When Bi1 Cu1 Se2 (Pnma) (temperature: 300) is calculated with r2SCAN+rVV10, the lattice thermal conductivity along c at 300 K by the Boltzmann equation in r2SCAN is 0.80 W/(m K).
When the (310) surface of MnFe6Co2 (C2/m) is calculated with DFT (r2SCAN), the surface energy is 2.5 J/m2.
When In1 Re1 Sc2 Ti2(110) (P4/mmm) is calculated with DFT (PBEsol), the work function is 4.0 eV.
We ran DFT (r2SCAN) on the (210) surface of Nb3C (Pmmn) and found that its surface energy is 2.7 J/m2.
When Be1 Ni4 Si1(001) (P4/mmm) (spin-unpolarized) is calculated with DFT (r2SCAN), the surface energy is 2.6 J/m2.
We ran r2SCAN's bands fitted to HSE06's (with spin-orbit coupling) on Hg1 Se4 W2 (P-3m1) (temperature: 600, bands: hse06, carriers: electrons, doping: 19) and found that its band gap of the bands used, in HSE06 with spin-orbit coupling is 0.84 eV.
When Cu4 Hf3 Nb7 (P4/mmm) is calculated with DFT (r2SCAN), the formation energy is -0.1 eV/atom.
We ran r2SCAN with spin-orbit coupling on cubic BaPbO3 and found that its inversion energy by r2SCAN (negative if inverted) is -0.72 eV.
When Ag2 O2 Zn1 (C2/c) is calculated with DFT (r2SCAN), the bulk modulus is 67 GPa.
When Al1 Ir5 O24 V6 (Cmm2) is calculated with r2SCAN+U, the shear modulus is 113 GPa and the Young's modulus is 296 GPa.
We ran PBEsol, with HSE06's band energies on B1 O4 V1 (I4_1/amd) (carriers: holes) and found that its hole mobility from full matrix elements, along the best axis is 63 cm²/(V s), its hole mobility in the basal plane, where the crystal is tetragonal, trigonal or hexagonal is 63 cm²/(V s), its hole mobility along c, where the crystal is tetragonal, trigonal or hexagonal is 22 cm²/(V s), its weighted hole mobility, the mobility times the density-of-states mass to the power 3/2 is 280 cm²/(V s), its momentum relaxation time of holes is 54 fs and its size of the Seebeck coefficient with 10¹⁸ holes per cm³, by that model is 570 μV/K.
We ran HSE06+D3 on BiCdO2Cl (Pnma) and found that its volume is 20 Å³/atom. As measured, BiCdO2Cl (P21/m) has a volume of 18.65 Å³/atom (293 K, diffraction).